First-principles data

Crystal & Space group & Case & Theory & Result & observed \\
\hline
chalcopyrite AgGaTe$_{2}$ & - & external pressure of 0.5 GPa & HSE06 & unit cell dimension a 6.352 Å; c-axis length 12.10 Å; ρ$_{calc}$ 5.889 g/cc; ⟨d$_{NN}$⟩ 2.672 Å; minimum first-shell distance around Ag 2.785 Å; longest Ag–neighbour distance in the first coordination sphere 2.785 Å & AgGaTe2 (chalcopyrite, I-42d) at ambient pressure: a = 6.301, c = 11.96 Å (298 K), density = 6.05 g/cm³ (X-ray) \\
In$_{3}$Ga$_{4}$SbAs$_{6}$ & Cm & biaxially strained by +1% in the (001) plane & r2SCAN & unit cell dimension a 18.51 Å; lattice parameter b 4.219 Å; c-axis length 10.20 Å; ρ$_{calc}$ 5.385 g/cc; ⟨d$_{NN}$⟩ 2.522 Å; minimum first-shell distance around Ga 2.458 Å & - \\
ε1-Cu3Ge & Pmmn & +1.6% uniaxial strain along [010] & r2SCAN & unit cell dimension a 4.161 Å; lattice parameter b 5.322 Å; c-axis length 4.497 Å; ρ$_{calc}$ 8.781 g/cc; ⟨d$_{NN}$⟩ 2.566 Å; minimum first-shell distance around Ge 2.564 Å & Cu3Ge (Pmmn): a = 4.2 Å (on the paper's own axes) \\
MoCoNi2 & P4/mmm & - & PBEsol & unit cell dimension a 3.510 Å; c-axis length 3.706 Å; ρ$_{calc}$ 9.903 g/cc; ⟨d$_{NN}$⟩ 2.482 Å & - \\
Zn8AlGa & C2/m & -0.5% biaxial strain in the (001) plane & r2SCAN & unit cell dimension a 22.15 Å; lattice parameter b 2.839 Å; c-axis length 4.692 Å; ρ$_{calc}$ 6.983 g/cc; ⟨d$_{NN}$⟩ 2.655 Å; minimum first-shell distance around Zn 2.628 Å & - \\
B2 ScSb & - & - & r2SCAN & unit cell dimension a 3.625 Å; ρ$_{calc}$ 5.811 g/cc; ⟨d$_{NN}$⟩ 3.140 Å & - \\
TiNb$_{2}$Mo$_{3}$ & Cmmm & - & r2SCAN & unit cell dimension a 4.521 Å; lattice parameter b 13.58 Å; c-axis length 3.200 Å; ρ$_{calc}$ 8.815 g/cc; ⟨d$_{NN}$⟩ 2.760 Å; minimum first-shell distance around Mo 2.750 Å & - \\
VPt$_{3}$Zn$_{2}$ & P4/mmm & biaxially strained by +1.6% in the (001) plane & r2SCAN & unit cell dimension a 2.830 Å; c-axis length 10.76 Å; ρ$_{calc}$ 14.78 g/cc; ⟨d$_{NN}$⟩ 2.672 Å; minimum first-shell distance around Pt 2.663 Å; longest Pt–neighbour distance in the first coordination sphere 2.830 Å & - \\